(001)-oriented Y2C surface (space group Fd-3m), 12.8 Å film by LDA (remark: doubtful: it includes the strain energy of another functional's geometry) → specific surface energy 1.15 J/m²
HfPt2 (space group I4/mmm) by PBEsol → c13 166.3 GPa, c33 331.2 GPa, c44 76.70 GPa, Poisson's ratio (Voigt–Reuss–Hill average) 0.401
Sr2Pd (space group I4/mcm) by PBEsol → formation energy per atom -0.38 eV atom⁻¹
VOF (space group P41212), (001) surface, 12.1 Å film by HSE06 → calculated band-gap energy 2.17 eV
MnGa12 (space group Im-3), (001) surface, 7.5 Å film by HSE12s (remark: doubtful) → work function Φ 4.19 eV
Pd2NiAu (space group P4/mmm) by PBEsol → electronic density of states near the Fermi level (within about 0.4 eV) 1.123 states/eV per atom, spin polarization around the Fermi energy -50.01 %, highest spin moment of any atom 0.860 μ_B
ordered Mg0.5Cd0.5S0.5Se0.5 (space group Pm) by SevenNet-l3i5 (machine-learned potential) → softest optical mode frequency at q = 0 (negative if unstable) 44.71 cm⁻¹
RhNi3Se8 (space group P-3m1) by PET-OMat-S (machine-learned potential) (remark: doubtful: it includes the strain energy of another functional's geometry) → formation energy per atom -0.30 eV atom⁻¹
InTi6Sb2 (space group P-62m) by TM → electronic density of states near the Fermi level (within about 0.4 eV) 0.785 states/eV per atom
rhombohedral CuScO2 by HSE06 → calculated band-gap energy 3.66 eV [observed: optical gap = 3.88 eV (3-layer polytype, powder, UV-vis absorption spectra)]
(100)-oriented Ga3Co4V surface (space group I4/mmm), 8.0 Å film by r2SCAN (remark: doubtful) → specific surface energy 1.93 J/m²
Ag4Zn2SnSiO8 (space group P1) by HSE06 → formation energy per atom -1.24 eV atom⁻¹